First-principles data

LDA run on NaLiY2Te4 (Cm) finished: theoretical band gap = 0.74 eV
RPBE run on Pb3Se2Te (C2/m), (001) plane strained biaxially by -1% finished: theoretical band gap = 0.19 eV
vdW-DF2 run on Al6Ta3Hf3C10 (P3m1), P = 10 GPa finished: near-Fermi-level density of states (DOS, window half-width ≈ 0.4 eV) = 0.189 states/eV per atom
GW (G0W0 from PBE) run on HfGeO4 (Cmmm) finished: theoretical band gap = 3.06 eV
r2SCAN+rVV10 run on SiC (P-6m2) finished: average volume per atom = 14.0 Å³/atom [measured: SiC (24-layer polytype, R3m): volume 10.37 Å³/atom (diffraction)]
LDA run on wurtzite AlP (P63mc) finished: bulk modulus = 90 GPa [measured: AlP (F-43m): bulk modulus 95 GPa]
PBE run on ScInSe3 (R-3c) finished: average volume per atom = 26.4 Å³/atom
r2SCAN run on Ba2TiVO6 (P4/mmm), +1% uniaxial strain along [001] finished: lattice parameter along the a axis = 3.948 Å, lattice constant c = 8.050 Å, crystal density = 6.214 g/cm3, average nearest-neighbour interatomic distance = 2.141 Å, minimum first-shell distance around V = 1.974 Å, largest V–ligand distance in the first coordination shell = 1.993 Å
MS2 run on ordered Si0.5Ge0.5 (P63/mmc) finished: near-Fermi-level density of states (DOS, window half-width ≈ 0.2 eV) = 0.334 states/eV per atom, mean magnitude of the group velocity on the Fermi surface = 11.94 10⁵ m/s
PBE run on Al7Cu4Ni (Pmmm) finished: near-Fermi-level density of states (DOS, window half-width ≈ 0.4 eV) = 0.321 states/eV per atom
SevenNet-0 (machine-learned potential) run on MoTiSi (P-62m) finished: Hill-averaged shear modulus GH = 47.63 GPa, VRH-averaged elastic modulus E = 130.6 GPa, elastic constant C11 = 254.5 GPa, elastic constant C12 = 170.4 GPa, elastic constant C13 = 132.7 GPa, elastic constant C33 = 180.6 GPa
r2SCAN run on Zr6CN3 (R3), (0001) plane strained biaxially by -4.5% finished: average volume per atom = 13.9 Å³/atom
rev-vdW-DF2 run on La2Ti2O7 (Cmc21), -2.25% biaxial strain in the (001) plane finished: harmonic mean of the directional hole effective masses = 2.448 m₀, strain energy = 10.43 meV/atom, mean in-plane stress σ∥ (positive = tensile) = -5.891 GPa
PBEsol run on HfMg4Ca (P-6m2) (remark: doubtful: it includes the strain energy of another functional's geometry) finished: formation energy = 0.14 eV/atom
PBEsol run on TaNbO5 (P2/m), -0.75% uniaxial strain along [010] finished: theoretical direct gap Eg,dir = 2.712 eV
r2SCAN run on CuNaS (P4/nmm), (001) plane strained biaxially by +2% finished: average volume per atom = 17.1 Å³/atom
PBEsol run on sulvanite-type TaCu3S4 finished: bulk modulus = 46 GPa
revPBE run on AlGa2ScN4 (Pm), uniaxially strained by -1% along [010] (remark: doubtful) finished: harmonic mean of the directional hole effective masses = 0.594 m₀
PBE run on FeLuB4 (Pbam) finished: average volume per atom = 9.1 Å³/atom
HSEsol run on BeAgN (P21/c) finished: theoretical band gap = 1.97 eV
r2SCAN run on PbBaZr2O6 (P4/mmm), +2% uniaxial strain along [100], other dimensions held finished: theoretical direct gap Eg,dir = 3.832 eV
PBE run on Ag5In3O4 (Cm) (remark: doubtful: the gap is so narrow that the bands may be crossed or inverted) finished: theoretical direct gap Eg,dir = 0.315 eV
PBEsol run on NbTaLi2Se6 (P4/m) finished: average volume per atom = 22.3 Å³/atom
SevenNet-l3i5+D3(BJ) (machine-learned potential) run on ordered SnS1.75Se0.25 (P3m1) finished: average volume per atom = 23.4 Å³/atom
PBEsol run on SrTeO3 (P21/m) finished: average volume per atom = 16.1 Å³/atom [measured: SrTeO3 (C2): volume 17.89 Å³/atom (295 K, diffraction)]
r2SCAN run on NiMn2BiO6 (Cmcm) finished: highest spin magnetic moment among all atomic sites = 3.480 Bohr magnetons
PBEsol run on TiIrSi2 (Pmn21) finished: theoretical band gap = 0.00 eV
SevenNet-0 (machine-learned potential) run on TaRhRu2 (P4/mmm) finished: formation energy = -0.33 eV/atom
r2SCAN run on Ta2CoO6 (P42/mnm), ferromagnetically ordered finished: lattice parameter along the a axis = 4.749 Å, lattice constant c = 9.138 Å, crystal density = 8.329 g/cm3, average nearest-neighbour interatomic distance = 1.993 Å [measured: Ta2CoO6 (P42/mnm): a = 4.734, c = 9.171 Å (300 K, powder X-ray diffraction)]
PBE+D3(BJ) run on MoTaP2Cl2 (P-6m2), P = 4 GPa finished: near-Fermi-level density of states (DOS, window half-width ≈ 0.2 eV) = 0.628 states/eV per atom
PBEsol run on Mo3RuN4 (P63mc), P = 5 GPa finished: average volume per atom = 9.6 Å³/atom
HSE06@PBE run on pyrite-type CdSe2 finished: theoretical direct gap Eg,dir = 1.620 eV